DFT results

crystal  space group  functional  average volume per atom [Å³ per atom]  lab value
Al$_3$As$_2$GaSb$_2$  Cm  HSE06  26.0  -
Pd$_2$Se$_3$Sn  P-3m1  r²SCAN  21.2  -
CsF$_6$H$_3$Tl$_2$  C2/m  WC  20.2  -
GaInSe$_2$  P-1  PET-OMat-S (machine-learned potential)  29.3  -
Co$_2$IrPt  R-3m  PBEsol  12.8  -
As$_2$Au$_2$SSe  Pc  r2SCAN+D3(BJ)  22.6  -
AsBiNi$_4$Sb$_2$Zr$_3$  I222  PBEsol  19.4  -
PtSn4-type IrSn$_4$  -  PET-MAD-S 1.6 (machine-learned potential)  23.2  IrSn4 (I41/acd): volume 22.66 Å³/atom (diffraction)
Al$_4$Co$_5$W  P4/mmm  PBEsol  11.5  -
AlMo$_2$Rh  P4/mmm  PET-OMat-S (machine-learned potential)  15.0  -
Nb$_4$S$_5$Se$_3$  Cm  r2SCAN+D3(BJ)  20.4  -
NW  I4$_1$md  PBEsol  10.0  NW (P-6m2): volume 10.23 Å³/atom (diffraction)
GaHf$_2$SiZr$_2$  C2  PET-MAD-S 1.6 (machine-learned potential)  19.6  -
Ta8CoNi3Al12  R-3m  MACE-MPA-0 (machine-learned potential)  14.8  -
Mo$_2$NbTa  Cmm2  r²SCAN  16.7  -
Au$_2$CuSc$_3$  P4/mmm  r²SCAN  18.6  -
Cl$_2$N$_3$SSeV  P-1  rev-vdW-DF2  18.8  -
InLuO$_3$  Pnma  PBEsol  12.6  -
As$_2$Hg  I4$_1$22  PBEsol  25.3  -
Hf$_2$N$_2$Ti  C2/m  PET-MAD-S 1.6 (machine-learned potential)  13.0  -
Cu$_4$FeS$_2$Se$_2$  Fmm2  r²SCAN  17.9  -
Hf5ZrMnZn5  Imm2  SevenNet-0 (machine-learned potential)  17.8  -
NbTe$_6$Ti$_2$  C2/m  r2SCAN+D3(BJ)  27.7  -
CGe$_{11}$  C2  PET-MAD-S 1.6 (machine-learned potential)  19.2  -